DFT results

Q: What does DD-r2SCANH with spin-orbit coupling give for Ag3Pb2Cl7 (Cm, monoclinic)?
A: The calculated band gap is 3.82 eV.

Q: What does G0W0 with spin-orbit coupling give for ZnSnAsP (I212121)?
A: The calculated band gap is 1.15 eV.

Q: What does r2SCAN give for wurtzite BeO (P63mc)?
A: The calculated band gap is 8.55 eV.
When it is measured, the band gap is 10.6 eV.

Q: What does HSE06 give for Ag2In2TeSe3 (C2, monoclinic)?
A: The calculated band gap is 0.92 eV.

Q: What does HSE06 give for zircon-type LuVO4?
A: The calculated band gap is 4.59 eV.
Measurements on it find a band gap of 3.8 eV (single crystal).

Task: estimate the HSE06 result for ZnGa2GeN4 (Pmn21).
Answer: calculated band gap 3.23 eV
Experiment gives ZnGa2GeN4 (alloy, P63mc) a band gap of 3.02 eV.

Task: estimate the HSE06 result for HgGa4Sb4Te (Cm, monoclinic).
Answer: calculated band gap 0.49 eV

Task: estimate the r2SCANh result for Ag2HgSnSe2S2 (C2, monoclinic).
Answer: calculated band gap 0.67 eV

Q: What does r2SCAN give for BaLaO (P4/nmm, tetragonal)?
A: The calculated band gap is 0.00 eV.

Task: estimate the evGW0 result for SrZnOS (P63mc).
Answer: calculated band gap 4.60 eV

Q: What does HSE06 give for InGeTe3 (R-3, rhombohedral)?
A: The calculated band gap is 1.15 eV.

Task: estimate the HSE06+D3 result for BrF5 (Cmc2_1, orthorhombic).
Answer: calculated band gap 5.80 eV

Q: What does PBEsol give for dmitryivanovite (CaAl2O4)?
A: The calculated band gap is 4.45 eV.

Q: What does HSE06 give for La5Pt2O12 (C2/m, monoclinic)?
A: The calculated band gap is 0.51 eV.

Q: What does TASK give for Ba2ZnAs2 (Ibam, orthorhombic)?
A: The calculated band gap is 1.61 eV.

Task: estimate the r2SCAN result for ThGeO4 (I41/a).
Answer: calculated band gap 4.88 eV

Task: estimate the r2SCAN+rVV10 result for Ag3In(PO4)2 (C2/m).
Answer: calculated band gap 1.73 eV

Q: What does DD-RSH-CAM with spin-orbit coupling give for TiSnO4 (I4_1md, tetragonal)?
A: The calculated band gap is 4.55 eV.

Task: estimate the r2SCAN result for Au2InGaO4 (P-3m1, trigonal).
Answer: calculated band gap 0.12 eV

Task: estimate the PBE0 result for Ba5Dy8Zn4O21 (I4/m) (remark: 4f levels left out).
Answer: calculated band gap 5.61 eV

Task: estimate the HSE06 result for La3WO7 (Pnma, orthorhombic).
Answer: calculated band gap 1.51 eV

Q: What does r2SCAN give for Sr3SiO5 (P4/ncc, tetragonal)?
A: The calculated band gap is 4.65 eV.

Task: estimate the r2SCAN result for Nd2O2(CO3) (Cmcm, orthorhombic) (remark: 4f levels left out).
Answer: calculated band gap 4.42 eV

Q: What does HSE06 give for kesterite Ag2ZnGeS4 (I-4)?
A: The calculated band gap is 2.17 eV.
In experiments on Ag2ZnGeS4 (tetragonal, I-42m), the band gap is 2.5 eV.